[HISS] enargite-type copper selenophosphate, Fe replacing Cu (site 2 of 2), 1 in every 12 substituted: calculated widest gap near the Fermi level = 1.566 eV, calculated gap between filled and empty levels = 1.566 eV, net spin moment of the cell = 3 μB, largest spin moment on one atom = 2.851 μB [observed: undoped Cu3PSe4 (Pmn21): band gap = 1.35 eV (optical band gap)]
[HSE06] Zn2HfO4 [C2/m], Sb replacing Zn, 1 in every 10 substituted: calculated widest gap near the Fermi level = 1.942 eV, calculated gap between filled and empty levels = 1.653 eV, net spin moment of the cell = 1 μB, largest spin moment on one atom = 0.152 μB
[HSE06] Cu2ZnSnS3Se [P1], Te replacing S (site 2 of 3), 1 in every 12 substituted: calculated widest gap near the Fermi level = 1.190 eV, calculated gap between filled and empty levels = 1.190 eV
[HSE06] LaInOSe2 [Aem2]: calculated widest gap near the Fermi level = 1.969 eV, calculated gap between filled and empty levels = 1.969 eV
[r2SCAN] ilmenite nickel titanium oxide, Cd replacing Ni, 1 in every 8 substituted (remark: not the ground state): calculated widest gap near the Fermi level = 2.248 eV, calculated gap between filled and empty levels = 2.248 eV
[HSE06] Sc4InAlN6 [P3m1], Cd substituting for In, 1 in 4: calculated widest gap near the Fermi level = 1.520 eV, calculated gap between filled and empty levels = 0.000 eV
[HSE06] Ga4Al3P3As4 [R3m], neutral P self-interstitial, 42-atom simulation cell (remark: doubtful): calculated widest gap near the Fermi level = 0.845 eV, net spin moment of the cell = 0.000 μB, largest spin moment on one atom = 0.000 μB
[GW (G₀W₀@HSE06)] magnesium boronitride [P4/mmm]: calculated widest gap near the Fermi level = 1.425 eV, calculated gap between filled and empty levels = 1.425 eV
[DD-r2SCANH] ordered Mg0.75Cd0.125Zn0.125O [Cmmm]: calculated widest gap near the Fermi level = 5.102 eV, calculated gap between filled and empty levels = 5.102 eV
[vdW-DF-cx] chalcopyrite lithium aluminum ditelluride, Co replacing Al, 1 in every 10 substituted (remark: doubtful: the moment doesn't fit the electron count, so bands are partly filled on this k-mesh): calculated widest gap near the Fermi level = 1.345 eV, calculated gap between filled and empty levels = 0.000 eV
[HSE06] CaMnCl6, neutral Cl vacancy in a sheet, 32-atom simulation cell: calculated widest gap near the Fermi level = 2.046 eV, calculated gap between filled and empty levels = 2.046 eV, net spin moment of the cell = 13 μB, largest spin moment on one atom = 3.626 μB
[B1WC] Na2NbVS4 [P-6m2] (remark: doubtful: the step to a band edge, which was taken from another method's bands, may not hold here): calculated widest gap near the Fermi level = 0.909 eV, calculated gap between filled and empty levels = 0.909 eV
[r2SCAN0] WMo3S3Te5 [Pm], neutral S-on-Te antisite (site 2 of 5), 24-atom cell: calculated widest gap near the Fermi level = 1.443 eV, calculated gap between filled and empty levels = 1.443 eV
[r2SCAN] theta-aluminium oxide, Re replacing Al (4-fold site), doped with 6.25% rhenium (remark: doubtful): calculated widest gap near the Fermi level = 2.095 eV [observed: undoped Al2O3 (θ, C2/m): band gap = 7.4 eV]
[BLYP] Zn2CrAl3O8 [R-3m], neutral Zn vacancy, 28-atom simulation cell: calculated widest gap near the Fermi level = 0.817 eV, calculated gap between filled and empty levels = 0.000 eV
[r2SCAN+rVV10] Ga23GeSe12S12 [P31m] (remark: doubtful): calculated widest gap near the Fermi level = 0.768 eV
[mTASK] TiMnCoGe [F-43m]: calculated widest gap near the Fermi level = 0.365 eV, calculated gap between filled and empty levels = 0.365 eV
[HSE12] ordered Hf0.25Zr0.25Ti0.5Se2, 2D slab: calculated widest gap near the Fermi level = 0.906 eV, calculated gap between filled and empty levels = 0.906 eV
[r2SCAN] NaBe4As3 [P4/mmm], Hg replacing Na, 1 in every 8 substituted: calculated widest gap near the Fermi level = 0.645 eV, calculated gap between filled and empty levels = 0.000 eV
[HSE06] ordered Mg0.125Zn0.875O [I-4m2], Al replacing Zn (site 2 of 2), 1 in every 14 substituted: calculated widest gap near the Fermi level = 2.493 eV, calculated gap between filled and empty levels = 0.000 eV
[HSE06] NiTa2O6 [P42/mnm], Au substituting for Ta, 1 in 8: calculated widest gap near the Fermi level = 2.373 eV, calculated gap between filled and empty levels = 2.373 eV, net spin moment of the cell = 8 μB, largest spin moment on one atom = 1.756 μB
[r2SCANh] In2GaBP4 [Pm], neutral Ga-on-In antisite (site 1 of 2), 32-atom cell: calculated widest gap near the Fermi level = 1.073 eV, calculated gap between filled and empty levels = 1.073 eV
[HSE06] ordered ZnSe0.6Te0.4 [R3m], neutral Se on the Te site (site 1 of 2), 40-atom simulation cell: calculated widest gap near the Fermi level = 1.494 eV, calculated gap between filled and empty levels = 1.494 eV
[r2SCAN+D3(BJ)-ATM] Sc5InN6 [Pmmm], O replacing N (site 2 of 4), 1 in every 12 substituted: calculated widest gap near the Fermi level = 0.939 eV, calculated gap between filled and empty levels = 0.000 eV